DFT results

Task: estimate the DFT-r2SCAN result for ordered Ge$_{1.5}$Si$_{1.5}$C (Pmm2, no. 25) (remark: doubtful: the gap is so narrow that the bands may be crossed or inverted).
Answer: computed direct band gap 0.095 eV

Task: estimate the DFT-PBEsol result for NaAg2VS3Se (Cm).
Answer: computed direct band gap 0.652 eV

Task: estimate the GW (G₀W₀@r²SCAN) result for AgCNS (C2/c, no. 15) (+3% uniaxial strain along [100]).
Answer: computed direct band gap 4.136 eV

Q: What does DD-RSH-CAM give for TiP2O6F2 (P-3)?
A: The computed direct band gap is 7.383 eV.

Task: estimate the B1WC result for InNaCs$_2$F$_6$ double perovskite.
Answer: computed direct band gap 7.559 eV

Task: estimate the DFT-r2SCAN result for Al$_4$Ga$_2$Sb$_3$As$_3$ (Cm, no. 8).
Answer: computed direct band gap 0.499 eV

Task: estimate the HSEsol result for Mg$_7$CdS$_6$Se$_2$ (P3m1, no. 156).
Answer: computed direct band gap 3.281 eV

Task: estimate the DD-RSH-CAM result for Nb2O5 (P-1) (at 12 GPa).
Answer: computed direct band gap 4.312 eV
In experiments on Nb2O5 (orthorhombic T-phase, Pbam) at ambient pressure, the band gap is 3.42 eV (powder, UV-vis spectroscopy).